Computed values

Within r²SCAN, Co5Al4Si (P4/mmm) is found to have a mean atomic volume of 11.1 Å3/atom.
Within r2SCAN+rVV10, Ho$_{2}$S$_{3}$ (R$\bar{3}$c) is found to have a mean atomic volume of 24.6 Å3/atom.
Within r²SCAN, Hf$_{7}$CeO$_{16}$ (P$\bar{1}$) is found to have a mean atomic volume of 11.9 Å3/atom.
Y$_{4}$C$_{5}$ (Pbam) was studied in r2SCAN+rVV10, where its mean atomic volume equals 16.0 Å3/atom.
Within r²SCAN, Pd (Fm-3m) is found to have a mean atomic volume of 15.0 Å3/atom. As measured, it has a volume of 14.75 Å³/atom (diffraction).
Within PBEsol, Al$_{5}$Ti$_{2}$Sc (P4/mmm) is found to have a mean atomic volume of 16.5 Å3/atom.
Within r²SCAN, GaPd$_{2}$Se (P2$_{1}$/m) (spin-unpolarized) is found to have a mean atomic volume of 17.3 Å3/atom.
Within HSE06, Al$_{2}$Ca$_{3}$O$_{6}$ (I4/mmm) is found to have a mean atomic volume of 11.5 Å3/atom. When Al2Ca3O6 (Pm-3m) is measured, the volume is 13.43 Å³/atom (diffraction).
Within r²SCAN, HgNi$_{2}$Y$_{2}$ (Cmmm) is found to have a mean atomic volume of 19.9 Å3/atom.
Sn$_{2}$HgAs$_{2}$ (C2/m) was studied in r2SCAN+rVV10, where its mean atomic volume equals 25.6 Å3/atom.
Within HSE06+D3, La2SeS2 (P-3m1) is found to have a mean atomic volume of 26.6 Å3/atom.
Within r²SCAN, TaBa$_{2}$N$_{3}$ (C2/c) is found to have a mean atomic volume of 20.3 Å3/atom.
Within HSE06, Al$_{2}$Sr$_{3}$O$_{6}$ (C2/c) is found to have a mean atomic volume of 14.6 Å3/atom.
Within r²SCAN, ZnCoLa$_{3}$ (Pmc2$_{1}$) is found to have a mean atomic volume of 26.8 Å3/atom.
Within HSE06, ordered In$_{0.125}$Al$_{0.875}$N (Cm) is found to have a mean atomic volume of 10.9 Å3/atom.
rock-salt LaSe (Fm-3m) was studied in PBEsol, where its mean atomic volume equals 27.3 Å3/atom. As measured, LaSe (Fm-3m) has a volume of 27.65 Å³/atom (diffraction).
Within HSE06, Ba5Bi3O (Fmmm) is found to have a mean atomic volume of 39.2 Å3/atom.
Al2Se2S (Cc) was studied in r²SCAN, where its mean atomic volume equals 24.4 Å3/atom.
Mn$_{4}$Na$_{3}$Te$_{6}$ (C2/m) was studied in r²SCAN, where its mean atomic volume equals 30.3 Å3/atom.
Mn$_{3}$Ni$_{2}$O$_{8}$ (P6$_{3}$mc) was studied in r2SCAN+U+rVV10, where its mean atomic volume equals 10.0 Å3/atom.
Within r2SCAN+rVV10, Ga$_{2}$Mg$_{2}$S$_{5}$ (P$\bar{3}$m1) is found to have a mean atomic volume of 19.9 Å3/atom.
Within r²SCAN, Bi$_{2}$Tl$_{3}$K$_{3}$ (Cmcm) is found to have a mean atomic volume of 40.9 Å3/atom.
Fe4Co8Ga3Ge (Pm-3m) was studied in r²SCAN, where its mean atomic volume equals 11.4 Å3/atom.
Within r2SCAN+rVV10, 1T-CrTe2 (P-3m1) is found to have a mean atomic volume of 26.0 Å3/atom.
Nb$_{3}$Sb$_{2}$Te$_{5}$ (I$\bar{4}$3m) was studied in r²SCAN, where its mean atomic volume equals 24.2 Å3/atom.
Within r2SCAN+D4, As$_{2}$OS$_{2}$ (P$\bar{1}$) is found to have a mean atomic volume of 20.3 Å3/atom.
Ta$_{2}$MgBa$_{3}$O$_{9}$ (P$\bar{3}$m1) was studied in r²SCAN, where its mean atomic volume equals 13.7 Å3/atom. In experiments on Ta2MgBa3O9 (P-3m1), the volume is 13.65 Å³/atom (diffraction).
tavorite-type VPO$_{4}$F was studied in r²SCAN, where its mean atomic volume equals 11.6 Å3/atom.
Within r2SCAN+U, CuTa2O6 (P42/mnm) is found to have a mean atomic volume of 11.4 Å3/atom.
AgInAl4Te8 (C2) was studied in r²SCAN, where its mean atomic volume equals 32.7 Å3/atom.
Within r²SCAN, MnTi (Pm$\bar{3}$m) is found to have a mean atomic volume of 13.9 Å3/atom.
Within r2SCAN+rVV10, In$_{2}$Hg$_{2}$Te (R$\bar{3}$m) is found to have a mean atomic volume of 28.1 Å3/atom.